DFT results

Formula; Symmetry; Functional; Volume per atom [Å³/atom]; measured
TlCrO4; Pnma; r2SCAN; 15.4; -
monoclinic C8H16N2O2; No. 14; r²SCAN+rVV10; 8.5; -
monoclinic Ba3CuU2S9; No. 8; r²SCAN+rVV10; 25.3; -
monoclinic ZrTi2Ni3PdAs4; No. 6; r2SCAN; 15.8; -
orthorhombic La2Pd2Pt6P; No. 38; r2SCAN; 18.6; -
rhombohedral V3Mo3Si2; No. 155; r2SCAN; 13.6; -
trigonal BaBiTaO6; No. 163; r2SCAN; 16.6; -
monoclinic C11H10N2O; No. 9; r²SCAN+rVV10; 8.6; volume 9.09 Å³/atom (273 K, diffraction)
orthorhombic Sr2PoO4; No. 55; r2SCAN; 16.3; -
rhombohedral Y6PtO12; No. 148; r2SCAN; 13.5; -
cubic K2PbUO6; No. 225; r2SCAN; 15.2; -
Rb2NaInSb2; Ibam; r²SCAN+rVV10; 36.0; -
orthorhombic K8As2Te; No. 71; r²SCAN+rVV10; 35.2; -
cubic Ca2Rh; No. 225; r2SCAN; 27.1; -
monoclinic BaSr6Zn2; No. 12; r2SCAN; 44.8; -
monoclinic CaCeAg2Br8; No. 10; r²SCAN+rVV10; 30.6; -
monoclinic NaPuCl5; No. 15; r²SCAN+rVV10; 27.2; -
KBa2AsO; P4/mmm; r²SCAN+rVV10; 28.3; -
monoclinic FeSbF4; No. 12; r²SCAN+U; 17.0; -
monoclinic RbAgSrCl4; No. 11; r²SCAN+rVV10; 28.7; -
trigonal Sr3Mn2IrO9; No. 164; r²SCAN+U; 12.0; -
La6CoRhIr2; R3; r2SCAN; 29.0; -
tetragonal CrRh9Ir2; No. 123; r2SCAN; 13.7; -
hexagonal Rh2(SeO3)3; No. 176; r2SCAN; 14.3; -
Li2AgRhF8; Cmmm; r2SCAN; 11.9; -
V3PtC; Imma; r2SCAN; 12.4; -
hexagonal Ti3C2As; No. 194; r2SCAN; 12.2; -
tetragonal TiTaIrPt; No. 119; r2SCAN; 15.5; -
C16H12O11U; P-1; r²SCAN+rVV10; 10.5; volume 11.10 Å³/atom (296 K, diffraction)
Fr2KPdF6; I4/mmm; r2SCAN; 19.7; -
orthorhombic RuSi2; No. 64; r2SCAN; 13.9; -
rhombohedral Ag6InGa12; No. 166; r2SCAN; 18.8; -